According to r²SCAN, silver aluminum sulfide (P3m1) ((11-20) biaxial strain, ε = -1.6%) has an average volume per atom of 18 Å³/atom. In the lab, unstrained AgAlS2 (P3m1) shows a volume of 18.14 Å³/atom (diffraction). According to r²SCAN, ordered Zn0.25Cd0.75S0.25Se0.5Te0.25 (P1) has a bulk modulus B0 of 53 GPa. According to HSE06+D3, PoSe2 (C2/m) has an average volume per atom of 30 Å³/atom. At the vdW-DF level, ordered Ta0.5Nb0.5W (F-43m) shows a density of states within about 0.2 eV of the Fermi energy of 0.732 states/eV per atom. According to HSE, Ir2W (Cmcm) has a calculated bandgap energy of 0.0 eV. At the r²SCAN level, Pb2KCsO3 (C2) shows a calculated bandgap energy of 2.1 eV. At the r²SCAN level, WZrB4 (Immm) shows a bulk modulus B0 of 288 GPa. According to GGA-PBEsol, InSc2Se (R3m) has a direction-averaged ρλ of 19.36 10⁻¹⁶ Ω m², a ρλ perpendicular to the c-axis of 16.52 10⁻¹⁶ Ω m², a ρ0 × λ (∥ c) of 29.51 10⁻¹⁶ Ω m², a νH of 0.271, a vL (polycrystal) of 4.857 km/s and a transverse wave speed cT in a polycrystalline solid of 2.721 km/s.